Simulation summary

- LaRhPb$_{3}$ [I4mm]: DFT-r2SCAN computed energy gap 0.00 eV
- L21 Co$_{2}$FeSn: r2SCAN+rVV10 computed energy gap 0.00 eV
- GaAl$_{4}$P$_{2}$N$_{3}$ [C2]: DFT-HSE06 computed energy gap 2.25 eV
- In3GaAl2N6 [P3m1]: mBJ computed energy gap 1.44 eV
- Sr2Ru4Si3Ge [Amm2], at 2.5 GPa: PBEsol+DMFT computed energy gap 0.00 eV
- Pb$_{5}$SSe$_{4}$ [R3m]: DFT-PBEsol computed energy gap 0.54 eV
- Zr$_{2}$Fe [Cmcm]: optB88-vdW computed energy gap 0.00 eV [observed: Zr2Fe (I4/mcm): band gap 0 eV (a metal, no gap)]
- GeSnO$_{3}$ [R$\bar{3}$]: DFT-HSE06 computed energy gap 3.77 eV